In experiments on Zr3Al (Pm-3m), the volume is 21.18 Å³/atom (diffraction).
Task: estimate the PBEsol result for Zr3Al in Pm-3m.
Answer: average volume per atom 20.3 Å³/atom

Q: What does r²SCAN give for Mg2Zn2Mo5N9 in #160?
A: The density ρ is 7.19 g/cc, the decomposition energy (negative if stable) is 41 meV per atom, the atomization energy per atom is 5.01 eV atom⁻¹ and the density of states at the Fermi level is 0.18 per eV per atom.

Task: estimate the r²SCAN result for zircon-type scandium arsenate.
Answer: formation enthalpy -2.47 eV atom⁻¹

Task: estimate the r²SCAN result for ScIrSn in #62.
Answer: formation enthalpy -0.79 eV atom⁻¹

Q: What does r2SCAN+rVV10 give for TlGeH in #164?
A: The average volume per atom is 22.7 Å³/atom.

Task: estimate the anisotropic Eliashberg theory in PBEsol result for NbBeSi in P-6m2.
Answer: T_c (aniso. Eliashberg) 0.7 K

Q: What does HSE06, on the structure from r2SCAN+rVV10, of the electrons alone, at long wavelengths give for AgAlSiTe4 in #82?
A: The index of refraction calculated with HSE06 is 2.855 and the birefringence Δn calculated with HSE06 is 0.013.

Q: What does PBEsol, of the electrons alone give for zircon-type scandium vanadate?
A: The refractive index n is 2.258 and the optical birefringence is 0.205.

Task: estimate the r2SCAN, harmonic result for LiPt2Be in #225.
Answer: softest optical mode frequency at the Γ point (r2SCAN, negative for an unstable mode) 163 cm-1, highest optical phonon frequency at the Gamma point calculated with r2SCAN without LO/TO splitting 524 cm-1, r2SCAN minimum phonon frequency ω_min over cell-doubling modes (< 0 if imaginary) 95 cm-1, r2SCAN imaginary soft-mode frequency (most negative value, 0 if none) 0 cm-1, upper limit of the r2SCAN phonon spectrum 541 cm-1 and avg. phonon freq. (DFT, r2SCAN) 280 cm-1

Q: What does HSE06 give for GaSiP in #8?
A: The calculated minimum vertical gap between the valence and conduction bands is 0.41 eV and the density ρ is 3.51 g/cc.

Q: What does r²SCAN give for CrThGeO7 in #160?
A: The ε_inf is 2.80, the wavenumber of the softest optical phonon is 22 cm-1, the highest zone-centre vibrational frequency including the LO shift is 1040 cm-1 and the width of the range with a negative dielectric constant within the 770–1250 cm⁻¹ window is 34 cm-1.

Task: estimate the HSE06 result for LiBiTe2 in R-3m.
Answer: calculated minimum vertical gap between the valence and conduction bands 1.60 eV

Task: estimate the r²SCAN result for NaBaOsH7 in #1.
Answer: average volume per atom 12.8 Å³/atom

Task: estimate the HSE06 result for Sr2H2(BH4)I in #25.
Answer: calculated band gap E_g 4.53 eV

Task: estimate the r²SCAN result for TlBa2PbO6 in #148.
Answer: width of the photon-energy range with indefinite permittivity 0.00 eV, C* 11, L* colour parameter 42, colour coordinate a* 9, b* value 6 and minimum plasma energy over polarizations 2.52 eV

Task: estimate the r2SCAN+rVV10 result for TlGeBrF2 in #11.
Answer: density ρ 5.60 g/cc, decomposition energy (negative if stable) 61 meV per atom and atomization energy per atom 3.62 eV atom⁻¹